DFT results

PBEsol run on cubic pyrochlore Cd2Nb2O7 finished: modulus of rigidity (Hill average) = 80.48 GPa, Young's modulus (Voigt–Reuss–Hill average) = 206.6 GPa, c11 = 259.1 GPa, c12 = 108.8 GPa, c44 = 84.23 GPa
MACE-MPA-0 (machine-learned potential) run on KLaO6Sn2 (P4/mmm) finished: modulus of rigidity (Hill average) = 82.00 GPa, Young's modulus (Voigt–Reuss–Hill average) = 207.6 GPa, c11 = 268.7 GPa, c12 = 74.12 GPa, c13 = 90.99 GPa, c33 = 279.8 GPa
PBEsol run on ClMg2P (P-6m2) finished: modulus of rigidity (Hill average) = 18.47 GPa, Young's modulus (Voigt–Reuss–Hill average) = 49.41 GPa
PBEsol run on GeO4Ti (Cmmm) finished: modulus of rigidity (Hill average) = 122.1 GPa, Young's modulus (Voigt–Reuss–Hill average) = 312.0 GPa
PBE run on CaO4W (I41/amd) finished: modulus of rigidity (Hill average) = 24.69 GPa, Young's modulus (Voigt–Reuss–Hill average) = 66.31 GPa, c11 = 132.2 GPa, c12 = 30.16 GPa, c13 = 44.41 GPa [experiment: CaO4W (I41/a): shear modulus 37 GPa, Young's modulus 96 GPa]
EAM (force field) run on AlCuNi (P3m1) (remark: doubtful: it relaxed to a cell whose proportions differ from the given one's by over 8%) finished: modulus of rigidity (Hill average) = 24.66 GPa, Young's modulus (Voigt–Reuss–Hill average) = 65.89 GPa, c11 = 109.6 GPa, c12 = 48.85 GPa, c13 = 38.93 GPa, c33 = 131.1 GPa
PET-OMat-S (machine-learned potential) run on Al2AsGaN2 (Imm2) finished: modulus of rigidity (Hill average) = 72.91 GPa, Young's modulus (Voigt–Reuss–Hill average) = 182.8 GPa, isotropic Poisson ratio (VRH) = 0.253, Vickers hardness (empirical model) = 11.01 GPa, longitudinal wave velocity of the polycrystalline aggregate = 7.039 km/s, aggregate shear-wave velocity VS = 4.046 km/s
GFN1-xTB (tight binding) run on zinc-blende SiGe (F-43m) finished: modulus of rigidity (Hill average) = 39.26 GPa, Young's modulus (Voigt–Reuss–Hill average) = 100.6 GPa, c11 = 114.6 GPa, c12 = 57.28 GPa, c44 = 48.46 GPa
PET-OMat-S (machine-learned potential) run on TiCrN (Cmmm) finished: modulus of rigidity (Hill average) = 90.57 GPa, Young's modulus (Voigt–Reuss–Hill average) = 236.9 GPa
PET-OMAD-S (machine-learned potential) run on Pt2SiTa (Pmc21) finished: modulus of rigidity (Hill average) = 68.75 GPa, Young's modulus (Voigt–Reuss–Hill average) = 185.2 GPa
PET-MAD-S 1.6 (machine-learned potential) run on AsBIn2N2 (Imm2) finished: modulus of rigidity (Hill average) = 45.89 GPa, Young's modulus (Voigt–Reuss–Hill average) = 122.4 GPa, isotropic Poisson ratio (VRH) = 0.333, longitudinal wave velocity of the polycrystalline aggregate = 5.349 km/s, aggregate shear-wave velocity VS = 2.674 km/s, elastic Debye temperature θD = 363.7 K
r2SCAN run on cubic O3SrTi (Pm-3m) finished: modulus of rigidity (Hill average) = 122.3 GPa, Young's modulus (Voigt–Reuss–Hill average) = 302.0 GPa, c11 = 352.8 GPa, c12 = 107.8 GPa, c44 = 122.2 GPa [experiment: shear modulus 116.78 GPa (perovskite, cubic, 298 K, Hill average of single-crystal constants, ultrasonic pulse), Young's modulus 267 GPa, C11 318.1 GPa (single crystal, 293 K, ultrasonic), C12 102.7 GPa (single crystal, 300 K), C44 123 GPa (cubic, single crystal)]
MACE-MPA-0 (machine-learned potential) run on B2 AlSc (Pm-3m) finished: modulus of rigidity (Hill average) = 54.35 GPa, Young's modulus (Voigt–Reuss–Hill average) = 134.4 GPa, c11 = 122.4 GPa, c12 = 66.51 GPa, c44 = 84.65 GPa, isotropic Poisson ratio (VRH) = 0.237
PET-MAD-S 1.6 (machine-learned potential) run on CNTaTi (Cm) finished: modulus of rigidity (Hill average) = 160.6 GPa, Young's modulus (Voigt–Reuss–Hill average) = 397.9 GPa, isotropic Poisson ratio (VRH) = 0.239, longitudinal wave velocity of the polycrystalline aggregate = 6.793 km/s, aggregate shear-wave velocity VS = 3.980 km/s, elastic Debye temperature θD = 601.3 K
MACE-MPA-0 (machine-learned potential) run on BiFe2AlO6 (R3) finished: modulus of rigidity (Hill average) = 60.48 GPa, Young's modulus (Voigt–Reuss–Hill average) = 160.6 GPa, c11 = 262.4 GPa, c12 = 128.8 GPa, c13 = 99.37 GPa, c33 = 227.9 GPa
LDA run on CsKTe (F-43m) finished: modulus of rigidity (Hill average) = 4.52 GPa, Young's modulus (Voigt–Reuss–Hill average) = 12.30 GPa, c11 = 22.39 GPa, c12 = 10.84 GPa, c44 = 3.83 GPa
PET-MAD-S 1.6 (machine-learned potential) run on Mg3SeTe2 (Imm2) finished: modulus of rigidity (Hill average) = 14.83 GPa, Young's modulus (Voigt–Reuss–Hill average) = 39.50 GPa, isotropic Poisson ratio (VRH) = 0.332, longitudinal wave velocity of the polycrystalline aggregate = 4.033 km/s, aggregate shear-wave velocity VS = 2.023 km/s, elastic Debye temperature θD = 214.8 K
PET-OMAD-S (machine-learned potential) run on SrGa2P2 (P63/mmc) finished: modulus of rigidity (Hill average) = 45.11 GPa, Young's modulus (Voigt–Reuss–Hill average) = 108.0 GPa, c11 = 120.3 GPa, c12 = 32.48 GPa, c13 = 26.64 GPa, c33 = 121.8 GPa
PET-OMAD-S (machine-learned potential) run on ordered Zr0.75Ti0.25Si (Pm) finished: modulus of rigidity (Hill average) = 91.91 GPa, Young's modulus (Voigt–Reuss–Hill average) = 225.8 GPa, isotropic Poisson ratio (VRH) = 0.228, longitudinal wave velocity of the polycrystalline aggregate = 6.945 km/s, aggregate shear-wave velocity VS = 4.121 km/s, elastic Debye temperature θD = 532.2 K
r2SCAN run on BiMgNa (P4/nmm) finished: modulus of rigidity (Hill average) = 15.63 GPa, Young's modulus (Voigt–Reuss–Hill average) = 39.16 GPa, c11 = 62.74 GPa, c12 = 4.78 GPa, c13 = 13.57 GPa
PET-OMAD-S (machine-learned potential) run on CSi3 (P-4m2) finished: modulus of rigidity (Hill average) = 74.65 GPa, Young's modulus (Voigt–Reuss–Hill average) = 187.7 GPa, c11 = 198.4 GPa, c12 = 68.83 GPa, c13 = 99.03 GPa, c33 = 246.0 GPa
PET-OMat-S (machine-learned potential) run on AgPt3 (Pm-3m), on the lattice of CuPt3 finished: modulus of rigidity (Hill average) = 86.19 GPa, Young's modulus (Voigt–Reuss–Hill average) = 235.8 GPa, c11 = 360.0 GPa, c12 = 265.7 GPa, c44 = 129.0 GPa
SevenNet-l3i5 (machine-learned potential) run on RhAuCu2Zn4 (Pmmm) finished: modulus of rigidity (Hill average) = 27.92 GPa, Young's modulus (Voigt–Reuss–Hill average) = 78.17 GPa
PBEsol run on Cu2LiNaSe2 (P4mm) finished: modulus of rigidity (Hill average) = 18.66 GPa, Young's modulus (Voigt–Reuss–Hill average) = 47.92 GPa, c11 = 103.2 GPa, c12 = 11.92 GPa, c13 = 26.78 GPa